Computed values

| crystal | symmetry | system | measured | method | remark | result |
|---|---|---|---|---|---|---|
| Hf2SnO6 | P-3m1, #164 | 2.5 GPa | - | PET-MAD-S 1.6+D3(BJ) (machine-learned potential) | without LO-TO splitting | highest phonon wavenumber at q = 0 (without LO–TO splitting) 606 1/cm |
| gamma-Ge3N4 | - | - | Ge3N4 (amorphous): static permittivity 8 (CVD film) | DFT (r2SCAN) | - | static dielectric constant κ 14.8 |
| NaLuS2 | R-3m, #166 | +1.5% axial strain in the [1-100] direction | - | DFT-PBEsol | - | min. optical phonon freq. at Γ (imag. as negative) 118.7 1/cm |
| PtCu5 | C2/m, #12 | -0.5% axial strain in the [001] direction | - | PET-OMAD-S (machine-learned potential) | - | average volume per atom 12.0 Å³ per atom |
| Ni | Im-3m, #229 | - | Ni (Fm-3m): volume 10.94 Å³/atom (diffraction) | DFT-PBE | - | average volume per atom 11.0 Å³ per atom |
| NbMo2WSe8 | Pmm2, #25 | ε_biax = +1.5% in the (010) plane, all other strains zero | - | optB88-vdW | - | DOS within ~0.4 eV of EF 0.335 states/eV per atom |
| Fe5Pt3Ni2 | P2/m, #10 | - | - | DFT (LDA) | - | average volume per atom 12.1 Å³ per atom |
| Na9Ga4 | Cmcm, #63 | under biaxial strain of +1% in the (001) plane | - | MACE-MPA-0 (machine-learned potential) | - | E_strain 0.674 meV/atom; ⟨σ∥⟩ (tension positive) 0.394 GPa |
| CrMnTe2 | Pmma | started as Pmma | - | MACE-MPA-0 (machine-learned potential) | doubtful: it relaxed to a cell whose proportions differ from the given one's by over 8% | E_f -0.10 eV/atom |
| PbSnSeTe | P4/mmm | +2.4% shear strain between [110] and [001] | - | DFT (LDA) | - | E_strain 0.964 meV/atom; stress in shear 0.443 GPa |
| Cd4SSeTe2 | P3m1 | -1.5% biaxial strain in the (0001) plane | - | r2SCAN+D3(BJ) | - | theoretical bandgap 0.49 eV |
| VHfCN | P4/mmm, #123 | under biaxial strain of +2% in the (001) plane | - | MACE-MPA-0 (machine-learned potential) | - | E_strain 14.32 meV/atom; ⟨σ∥⟩ (tension positive) 10.05 GPa |
| TiVSi2 | Pmmm | +1.2% shear strain between [100] and [010] | - | DFT-PBE | - | DOS within ~0.2 eV of EF 0.727 states/eV per atom; average Fermi velocity 3.714 10⁵ m/s; E_strain 1.048 meV/atom; stress in shear 2.036 GPa |
| HgZnS2 | P6_3mc, #186 | - | - | Stillinger-Weber (force field) | - | min. optical phonon freq. at Γ (imag. as negative) 39.04 1/cm |
| Sn3C2Ge | P3m1 | - | - | PET-MAD-S 1.6 (machine-learned potential) | doubtful: it includes the strain energy of another functional's geometry | E_f 0.70 eV/atom |
| PbZn5STe5 | P3m1, #156 | - | - | DFT (r2SCAN) | - | E_f -0.52 eV/atom |